Simulation summary

According to DFT (LDA), TlInNP (R3m, #160) has a calculated electronic band gap of 0.00 eV. At the DFT (PBE) level, CuMnSeTe (Fmm2, #42) (remark: not the ground state) shows a calculated electronic band gap of 0.00 eV. At the DFT (PBEsol) level, AgCuTa2O6 (R32) (-0.5% uniaxial strain along [0001]) shows a calculated electronic band gap of 0.76 eV. According to DFT (LDA), LiNiSn2 (P-3m1) has a calculated electronic band gap of 0.00 eV. According to TPSS, TiPdSi2 (P21/m, #11) ((100) plane strained biaxially by +2.4%, remaining dimensions unchanged) has a calculated electronic band gap of 0.00 eV. At the DFT (LDA) level, Ti2NbVS8 (Pmmm, #47) shows a calculated electronic band gap of 0.00 eV. At the DFT (PBEsol) level, AgNbO2S (Ima2) shows a calculated electronic band gap of 1.07 eV. At the revPBE level, CaMnSi (P4/nmm, #129) (uniaxial strain ∥ [001]: +0.75%) shows a calculated electronic band gap of 0.00 eV. According to PBE+D3, Al2CS (R3m, #160) (-3.6% (0001) biaxial strain) has a calculated electronic band gap of 0.64 eV. According to r2SCAN0, GeSi4C5 (I-4m2) has a calculated electronic band gap of 3.20 eV. At the DFT (r2SCAN) level, Sr2ZrTiO6 (P4mm, #99) shows a calculated electronic band gap of 2.40 eV. At the GW (G₀W₀@PBE) level, α-LiMgP (uniaxial strain ∥ [110]: -0.5%) shows a calculated electronic band gap of 2.31 eV. Experimentally, unstrained LiMgP (cubic MgAgAs type (C1b, half-Heusler), F-43m) has a band gap of 2.3 eV (powder, 300 K, UV-Vis diffuse reflectance).